{"formula": "normal spinel MgAl₂O₄", "case": "(001) plane strained biaxially by -0.5%", "xc": "PBEsol+D3", "calculated smallest direct gap [eV]": 5.239}
{"formula": "Ga₃Al₂As₃Sb₂", "sg": "I4̄m2, #119", "case": "at p = 3 GPa", "xc": "CHGNet 0.3.0+D3(BJ) (machine-learned potential)", "remark": "without LO-TO splitting", "highest zone-center phonon frequency [cm⁻¹]": 294}
{"formula": "WMo₃Se₂Te₆", "sg": "Cm, #8", "case": "uniaxial [010] strain of -1.5%", "xc": "vdW-DF-cx", "calculated smallest direct gap [eV]": 0.939}
{"formula": "ZrTiS4", "sg": "P21212", "xc": "PET-OMat-S (machine-learned potential)", "volume [Å³ per atom]": 21.1}
{"formula": "Ta₂O₅ (tantalum oxide)", "sg": "Pmmn, #59", "measured": "Ta2O5 (Pmmm): volume = 12.73 Å³/atom (diffraction)", "xc": "WC", "volume [Å³ per atom]": 13.8}
{"formula": "Sc₄AlGaN₆ (scandium aluminum gallium nitride)", "sg": "C2/m, #12", "xc": "r²SCAN", "formation energy [eV per atom]": -1.68}
{"formula": "Nb₃Sb (niobium antimonide)", "sg": "Pm3̄n, #223", "measured": "volume = 18.24 Å³/atom (diffraction)", "xc": "SevenNet-l3i5 (machine-learned potential)", "volume [Å³ per atom]": 18.7}
{"formula": "CaPbF4", "sg": "R-3m", "xc": "r²SCAN+rVV10", "mean electron effective mass [electron masses]": 0.58}
{"formula": "Nb2CN", "sg": "C2/m", "case": "-4.5% biaxial strain in the (001) plane", "xc": "GGA-PBE", "density of states within about 0.4 eV of the Fermi level [states/eV per atom]": 0.406, "energy relative to the unstrained cell [meV/atom]": 94.90, "mean in-plane stress, positive in tension [GPa]": -33.05}
{"formula": "SrHfAs6", "sg": "Cm", "xc": "GGA-PBE", "lattice constant a [Å]": 9.274, "lattice constant b [Å]": 7.776, "lattice constant c [Å]": 5.324, "density [g/cm³]": 6.516, "mean distance to the nearest neighbour [Å]": 2.628, "β of the conventional cell [°]": 108.2}
{"formula": "cubic BaMoO₃", "xc": "PBE+SOC", "density of states within about 0.2 eV of the Fermi level [states/eV per atom]": 0.374}
{"formula": "InYN₂ (indium yttrium nitride)", "sg": "R3m, #160", "xc": "BLYP", "remark": "doubtful", "hole mass (harmonic mean over directions) [m_e]": 0.807}
{"formula": "HfWO₅ (hafnium tungsten oxide)", "sg": "I4mm, #107", "case": "at p = 20 GPa", "xc": "HSE06", "calculated smallest direct gap [eV]": 2.868}
{"formula": "rock-salt TlBr", "sg": "Fm-3m", "measured": "TlBr (Pm-3m): band gap = 2.7 eV", "xc": "HSE06", "calculated band gap [eV]": 2.87}
{"formula": "SrBaZr₂O₆ (strontium barium zirconium oxide)", "sg": "P4/mmm, #123", "case": "uniaxial [100] strain of +0.75%", "xc": "PET-OMAD-S+D3(BJ) (machine-learned potential)", "energy relative to the unstrained cell [meV/atom]": 0.730, "uniaxial stress, positive in tension [GPa]": 2.192}
{"formula": "Ti-Al compound TiAl₂", "sg": "I4/mmm, #139", "xc": "GGA-PBE", "lowest optical phonon at the zone centre (negative if imaginary) [cm⁻¹]": 202.6}
{"formula": "Ta₂VN₃ (tantalum vanadium nitride)", "sg": "P6̄, #174", "xc": "GGA-PBE", "density of states within about 0.2 eV of the Fermi level [states/eV per atom]": 0.185}
{"formula": "Al3P2As", "sg": "P3m1", "xc": "GGA-PBEsol", "lowest optical phonon at the zone centre (negative if imaginary) [cm⁻¹]": 74.25, "mean electronic relative permittivity": 8.708}
{"formula": "ordered Sn₀.₅Ge₀.₅Se", "sg": "Pmc2₁, #26", "case": "uniaxial [100] strain of -1.5%", "xc": "LDA", "energy relative to the unstrained cell [meV/atom]": 1.081, "uniaxial stress, positive in tension [GPa]": -0.974}
{"formula": "TiNbCo6", "sg": "P-6m2", "case": "+2.25% shear strain between [0001] and [1-100]", "xc": "GGA-PBEsol", "density of states within about 0.2 eV of the Fermi level [states/eV per atom]": 1.169, "largest spin moment on one atom [μB]": 0.000, "energy relative to the unstrained cell [meV/atom]": 2.022, "shear stress [GPa]": 2.506}
{"formula": "InBAl₂P₄", "sg": "Pm, #6", "xc": "GFN1-xTB (tight binding)", "volume [Å³ per atom]": 20.1}
{"formula": "LaYSb₂ (lanthanum yttrium antimonide)", "sg": "P4/mmm, #123", "xc": "LDA", "volume [Å³ per atom]": 30.5}
{"formula": "InGaSb2", "sg": "P3m1", "xc": "PET-OMAD-S (machine-learned potential)", "elastic constant C44 [GPa]": 18.80, "Poisson's ratio (Hill average)": 0.291, "Vickers hardness (empirical estimate) [GPa]": 3.206, "longitudinal speed of sound in a polycrystal [km/s]": 3.578, "transverse speed of sound in a polycrystal [km/s]": 1.941, "elastic Debye temperature [K]": 204.1}
{"formula": "TiSiC2", "sg": "P3m1", "xc": "SevenNet-0 (machine-learned potential)", "formation energy [eV per atom]": -0.26}
{"formula": "In₂B₃N₅", "sg": "R3m, #160", "xc": "GGA-PBEsol", "volume [Å³ per atom]": 9.3}
{"formula": "cubic BaTiO₃", "measured": "BaTiO3 (P4mm): electron mass = 6.5 m_e", "xc": "GGA-PBE", "mean electron effective mass [electron masses]": 0.59}
{"formula": "ZrPtSi₂ (zirconium platinum silicide)", "sg": "Pmma, #51", "xc": "r²SCAN", "formation energy [eV per atom]": -0.69}
{"formula": "Al₇P₃Sb₄", "sg": "R3m, #160", "xc": "GGA-PBEsol", "remark": "doubtful", "mean electron effective mass [electron masses]": 0.37}
{"formula": "ordered AlP₀.₂₅As₀.₇₅", "sg": "Pmm2, #25", "case": "(001) plane strained biaxially by -1.6%", "xc": "PBEsol+D3(BJ)", "calculated band gap [eV]": 0.99}
{"formula": "Ni₆BSi₂", "sg": "P6̄2m, #189", "measured": "volume = 10.38 Å³/atom (diffraction)", "xc": "LDA", "volume [Å³ per atom]": 9.7}
{"formula": "Tl₄PbTe₃ (thallium lead telluride)", "sg": "I4/mcm, #140", "case": "(001) plane strained biaxially by +2.25%", "measured": "unstrained Tl4PbTe3 (tetragonal, I4/mcm): band gap = 0.19 eV (single crystal, ellipsometry / UV-vis diffuse reflectance)", "xc": "r²SCAN", "calculated smallest direct gap [eV]": 0.720}
{"formula": "CaZn₂As₂ (calcium zinc arsenide)", "sg": "P3̄m1, #164", "measured": "volume = 21.03 Å³/atom (diffraction)", "xc": "LDA", "volume [Å³ per atom]": 19.5}